First-principles data

formula & space group & system & theory & volume [Å³ per atom] & experiment \\
\hline
ordered Cs$_{0.5}$Rb$_{0.5}$AuO$_2$ & Amm2 & at 3 GPa & AM05 & 20.9 & - \\
ZrPtZn & P-62m & - & PBEsol & 17.0 & - \\
AlBNP & Pmc2$_1$ & +3% biaxial strain in the (100) plane & r2SCAN & 12.1 & - \\
Zr$_3$NbSi$_4$ & Pm & - & PBEsol & 16.7 & - \\
MgAgZn4Al6 & C2/m & - & r2SCAN & 16.1 & - \\
Mg3ZnO4 & Pm-3m & -1% biaxial strain in the (001) plane & PET-MAD-S 1.6 (machine-learned potential) & 9.3 & - \\
B19 WIr & Pmma & +0.75% biaxial strain in the (100) plane & PET-OMat-S (machine-learned potential) & 15.3 & unstrained WIr (Pmma): volume 14.78 Å³/atom (diffraction) \\
LaScNi$_2$Sn$_2$ & P-3m1 & - & r2SCAN+SOC & 20.9 & - \\
TiMo7 & P4/mmm & - & r2SCAN & 15.6 & - \\
ordered Li$_2$Sn$_{0.5}$Si$_{0.5}$S$_3$ & Cm & - & r2SCAN & 21.0 & - \\
ordered Mg$_{0.25}$Zn$_{0.75}$WO$_4$ & P2 & - & PET-OMAD-S+D3(BJ) (machine-learned potential) & 10.8 & - \\
B$_2$Al$_4$P$_5$As & P3m1 & - & r2SCAN & 18.0 & - \\
HfAu$_3$S$_4$ & P-43m & - & PBEsol & 25.4 & - \\
CaHfF$_6$ & Fm-3m & - & M06-SX & 19.4 & - \\
Li$_3$RhO$_4$ & Cmmm & - & PET-OMat-S (machine-learned potential) & 9.0 & - \\
NbNi$_2$In & P4/mmm & - & LDA & 14.3 & - \\
LaNbO$_4$ & I4$_1$/amd & - & PBEsol & 16.2 & LaNbO4 (C2/c): volume 13.85 Å³/atom (diffraction) \\
InGaAlAs$_3$ & P3m1 & - & r2SCAN+D3(BJ) & 24.3 & - \\
chalcopyrite AgInSe$_2$ & - & - & HSE06 & 28.3 & volume 27.27 Å³/atom (diffraction) \\
Fe$_2$MnCo$_5$Al$_4$ & I4/mmm & - & r2SCAN+rVV10 & 11.8 & - \\
Ca$_3$Sb$_2$ & P-3m1 & - & TM & 32.2 & - \\
Co$_4$Ni & Immm & +1.2% biaxial strain in the (100) plane & PET-OMat-S (machine-learned potential) & 11.0 & - \\
LuKO$_2$ & R-3m & - & MACE-MPA-0 (machine-learned potential) & 17.8 & - \\
ordered Ge$_{0.5}$Si$_{2.5}$N$_4$ & F-43m & -0.8% uniaxial strain along [111] & r2SCAN & 8.4 & - \\